DFT results

According to GFN1-xTB (tight binding), Ti3V2CN4 in No. 166 (+2.4% uniaxial strain parallel to [11-20]) has a volume of 9 Å³/atom. At the PBE level, orthorhombic MgGeN2 (biaxial ε∥ = -2.25%, (001) plane) shows a longest distance from Ge to its first shell of neighbours of 1.881 Å and a strain normal to the (001) plane of 1.313 %. According to PBE+U, VSe2O6 in No. 14 has a volume of 16 Å³/atom. At the PBEsol level, CuTa3O8 in No. 59 shows a formation energy of -2.5 eV/atom. According to r2SCAN, LaSi2NbO8 in No. 119 (remark: doubtful) has a hole mass (harmonic mean over directions) of 1.282 m_e. According to LDA, ordered MoS1.5Se0.5 in No. 156 (+2.4% uniaxial strain parallel to [11-20]) has a calculated band gap of 0.6 eV. Measurements on MoS1.5Se0.5 (alloy, P63/mmc) find an optical gap of 1.79 eV (1 layer, photoluminescence). According to PBEsol, α-KHF2 (+0.75% uniaxial strain parallel to [110]) has a mean transverse strain of -0.161 %. According to PBE, TaAs in No. 225 has a density of states within about 0.2 eV of the Fermi level of 0.828 states/eV per atom, a mean Fermi velocity of 5.886 10⁵ m/s, a shear modulus (Hill average) of 42.82 GPa, a Young's modulus (Hill average) of 117.7 GPa, an energy relative to the I41md structure of 570.6 meV/atom and a Poisson's ratio (Hill average) of 0.374. According to LDA, NaTaO3 in P4/mbm (at 8 GPa) has a volume of 11 Å³/atom. When NaTaO3 (Pnma) at ambient pressure is measured, the volume is 12.54 Å³/atom (diffraction). At the GFN1-xTB (tight binding) level, ordered PbSe0.5Te0.5 in No. 99 (+0.5% uniaxial strain parallel to [001]) shows a volume of 29 Å³/atom. According to PBEsol, Mo5B6 in No. 65 (biaxial ε∥ = +3%, (010) plane) has a volume of 10 Å³/atom. At the PBEsol level, PdNi3GeSi3 in No. 6 (biaxial ε∥ = -2.25%, (100) plane) shows a lattice constant a of 5.442 Å, a lattice constant b of 3.295 Å, a lattice constant c of 5.629 Å, a density of 7.229 g/cm³, a mean distance to the nearest neighbour of 2.306 Å and a shortest distance from Ge to its first shell of neighbours of 2.290 Å.